Simulation summary

Fe2SSe (P4mm) was studied in MACE-MPA-0 (machine-learned potential) (remark: doubtful: it includes the strain energy of another functional's geometry), where its ΔHf equals -0.4 eV atom⁻¹.

Within revTPSS, cubic Ca2CrReO6 (Fm-3m, cubic) (remark: doubtful: it includes the strain energy of another functional's geometry) is found to have a ΔHf of -2.2 eV atom⁻¹.

Within r2SCAN meta-GGA, Ca2PBr (P-6m2) is found to have a ΔHf of -1.6 eV atom⁻¹.

In2GaAlP2As2 (P1) was studied in PBE+D3(BJ) (remark: doubtful: it includes the strain energy of another functional's geometry), where its ΔHf equals -0.3 eV atom⁻¹.

trigonal Ge2NbAsTe5 (P3m1, trigonal) was studied in PET-OMat-S (machine-learned potential) (remark: doubtful: it includes the strain energy of another functional's geometry), where its ΔHf equals -0.1 eV atom⁻¹.

tetragonal TaNbO5 (I4mm, tetragonal) was studied in DFT (PBEsol), where its ΔHf equals -2.6 eV atom⁻¹.

orthorhombic MoAg (Cmmm, orthorhombic) was studied in PET-OMAD-S (machine-learned potential), where its ΔHf equals 0.5 eV atom⁻¹.

MgSnO3 (C2/m) was studied in SevenNet-0 (machine-learned potential), where its ΔHf equals -2.1 eV atom⁻¹.

Within r2SCAN meta-GGA, Pb3Zr2SnO9 (Cm) is found to have a ΔHf of -2.4 eV atom⁻¹.

Within PBE+U, BiMnCo2O6 (Cmcm) is found to have a ΔHf of -1.4 eV atom⁻¹.

tetragonal AgZn (P4/mmm, tetragonal) (input structure in space group P4/mmm) was studied in DFT (PBEsol), where its ΔHf equals -0.1 eV atom⁻¹. When AgZn (Pm-3m) is measured, the formation enthalpy is -13 kJ/mol.

A sheet of CuCl was studied in DFT (PBEsol), where its ΔHf equals -0.4 eV atom⁻¹.